PBEsol, with HSE06's band energies run on hexagonal InGaO3 finished: share of electron resistivity from LA and TA phonon scattering (nearest 5%) = 0.00 %, electron transport lifetime τ_tr = 50 fs, electron mobility μ_e along the most favorable axis, from full electron–phonon matrix elements = 380 cm²/(V s), n-type Seebeck coefficient magnitude predicted by that model for 10¹⁸ carriers/cm³ = 260 μV/K, electron density-of-states effective mass (HSE06) = 0.24 m0, ab-plane electron mobility μ_e for tetragonal, trigonal or hexagonal symmetry = 380 cm²/(V s)
r2SCAN, static, by perturbation theory run on ZnGa12As2Se13 in Cm finished: zero-frequency second-order non-linear optical coefficient d of the powder = 33.79 pm/V, maximum static SHG coefficient for parallel polarizations = 57.07 pm/V
r2SCAN+rVV10 run on (B2P3H12)(BF4) in P1 finished: average volume per atom = 10.9 A^3/atom
r2SCANh run on CaHgO2 in #166 finished: calculated E_g = 3.70 eV
r2SCAN run on TbScSe2 (100) surface in #227 finished: surface energy per unit area = 0.57 J/m²
HSE06 run on SbSiTe3 in #148 finished: calculated smallest valence-to-conduction band separation at the same k-point = 0.92 eV [observed: band gap = 0.6 eV (powder, optical absorption edge)]
r2SCAN run on SrZnOTe in #160 finished: average volume per atom = 23.4 A^3/atom
r2SCAN run on Al2HfO5 in #63 finished: net magnetic moment μ = 0.00 μB per atom
MPB, on r2SCAN+rVV10 with the gap of HSE06 run on 1T-platinum disulfide, gap: HSE06, wavelength: 1550, height: 310 finished: minimum pitch between two waveguides at 1550 nm = 808 nm
a learned potential, harmonic, on a structure that the potential relaxed and DFT didn't run on NaPd3H4 in #55 finished: lowest zone-center optical phonon frequency (MLIP, imaginary shown as negative) = 56 cm^-1, MLIP highest zone-center phonon frequency without the non-analytical correction = 1290 cm^-1, lowest cell-doubling zone-boundary phonon frequency (MLIP, imaginary modes shown as negative) = 29 cm^-1, imaginary soft-mode frequency from an ML potential (most negative value, 0 if none) = -34 cm^-1, highest phonon frequency from a machine-learned interatomic potential = 1490 cm^-1
optB86b-vdW run on In2Te3 (indium(III) telluride) in #164 finished: formation energy per atom = -0.23 eV per atom [observed: In2Te3 (β, F-43m): formation enthalpy = -0.412 eV/atom]
HSE06 run on Sr3Ca2Ge2N6 in #15 finished: net magnetic moment μ = 0.00 μB per atom
r2SCAN+rVV10 run on AgGaAl2 (10-11) surface in #166 finished: surface energy per unit area = 0.92 J/m²
r2SCAN run on Fe3Co3Ni2 in #99 finished: average volume per atom = 11.2 A^3/atom
r2SCAN run on Cu3ZnS3Cl in #160 finished: lowest of the three principal plasma energies = 2.88 eV, principal plasma energy ratio ħω_p,mid/ħω_p,max = 0.76, solar-weighted absorptance of a planar surface = 55 %, daylight transmittance at a film thickness of 200 nm = 7 %, plasmonic quality factor −ε_1/ε_2 at 555 nm = 0.00, reflectivity at 555 nm = 17 %
r2SCAN, with a whole hole run on IrP3O9 in #9 finished: O K-edge XANES first-peak cross section (full core hole) = 0.396 Mb, energy of the first absorption maximum at the oxygen K edge in the full-core-hole (FCH) approximation = 533.9 eV, first inflection point of the O K-edge with a full core hole = 533.4 eV, photon energy of the most intense O 1s NEXAFS resonance with a full core hole = 536.4 eV
r2SCAN run on Ca2C3 in #220 finished: bulk modulus B = 72 GPa [observed: Ca2C3 (monoclinic C2/m): bulk modulus = 84 GPa (synchrotron powder XRD on decompression)]
r2SCAN+rVV10 run on SnS (tin monosulfide) in #198 finished: bulk modulus B = 21 GPa [observed: SnS (gamma): bulk modulus = 86 GPa]
r2SCAN run on Cs3CdBiTe in Pmc21 finished: average volume per atom = 47.5 A^3/atom
r2SCAN run on RuS2 (ruthenium disulfide) in #58 finished: integrated molar absorption coefficient of the strongest IR line = 361 km/mol per formula unit, summed intensity of all IR-active modes per unit volume = 20.67 km/mol per Å³, IR intensity ratio I_max/ΣI = 38 %, ω_max(Γ) without LO-TO splitting = 471 cm^-1
r2SCAN run on CrPd (010) surface in #63 finished: electron work function = 4.42 eV
HSE06 run on RbZnIn2P3 in P42/mmc finished: calculated smallest valence-to-conduction band separation at the same k-point = 1.17 eV
r2SCAN+rVV10 run on Nb3Ag in Pm-3n, (111) surface finished: electron work function = 3.94 eV
r2SCAN run on Sn23O44 in #10 finished: net magnetic moment μ = 0.00 μB per atom